Simulation summary

According to r²SCAN, CdNi3O4 (Pm-3m) (remark: doubtful) has a highest spin moment of any atom of 1.701 μ_B.

At the HSE level, MnFe₂O₄ (manganese ferrite) (#216) shows a highest spin moment of any atom of 4.008 μ_B. When MnFe2O4 (spinel, Fd-3m) is measured, the ordered moment is 4.6 μB (for Mn, 4.2 K, tetrahedral A site, neutron diffraction).

At the LDA+U level, Mn2 O6 Ti1 Zr1 (#146) (uniaxial strain ∥ [11̄00]: +1.5%) shows a highest spin moment of any atom of 4.533 μ_B.

At the GGA-PBEsol level, rhombohedral LaFeO3 (R-3c) (-4.5% biaxial strain in the (0001) plane) shows a highest spin moment of any atom of 3.824 μ_B. When unstrained LaFeO3 (orthorhombic perovskite, Pnma) is measured, the ordered moment is 3.9 μB (for Fe).

At the PBE+U level, Mg6 O8 V1 (#139) shows a highest spin moment of any atom of 0.980 μ_B.

At the HSE level, Ba2 O6 Ru1 Sn1 (#123) (remark: doubtful) shows a highest spin moment of any atom of 1.518 μ_B.

At the GGA-PBE level, MnCdTe2 (R3m) (spins ferromagnetic) shows a highest spin moment of any atom of 4.199 μ_B.

According to r²SCAN, CrVO4-type PVO₄ (-3.6% [100] uniaxial strain, lateral dimensions fixed) (remark: not the ground state) has a highest spin moment of any atom of 1.885 μ_B. When PVO4 (Cmcm) is measured, the ordered moment is 0.8 μB (for V, at 2 K, by neutron diffraction, on a powder).